Task: estimate the PET-OMAD-S (machine-learned potential) result for W2MoGeSi5 (space group Cm) ((001)-plane biaxial strain: +3%).
Answer: volume 14 Å³ per atom

Task: estimate the PET-OMAD-S (machine-learned potential) result for NbO2 (space group I41/amd) (at 6 GPa).
Answer: volume 11 Å³ per atom
Experimentally, NbO2 (I41/a) at ambient pressure has a volume of 11.69 Å³/atom (diffraction).

Task: estimate the DFT-PBEsol result for Ba2TiSnO6 (space group P4/mmm) ((001)-plane biaxial strain: -1%).
Answer: volume 13 Å³ per atom

Task: estimate the DFT-PBE result for Ba2FeI6 (space group Fm-3m).
Answer: volume 38 Å³ per atom

Q: What does DFT-PBE give for AgAl (space group P-6m2)?
A: The volume is 17 Å³ per atom.
In the lab, AgAl (R-3m) shows a volume of 17.18 Å³/atom (diffraction).

Task: estimate the PET-MAD-S 1.6 (machine-learned potential) result for ScLuAl2O6 (space group P21/c) (under 12 GPa pressure).
Answer: volume 10 Å³ per atom

Task: estimate the DFT-r2SCAN result for fcc Fe (space group Fm-3m) (remark: not the ground state; doubtful).
Answer: volume 12 Å³ per atom
In experiments on it, the volume is 11.58 Å³/atom (diffraction).

Q: What does PET-OMat-S (machine-learned potential) give for L12 NbRh3?
A: The volume is 15 Å³ per atom.
In experiments on it, the volume is 14.43 Å³/atom (diffraction).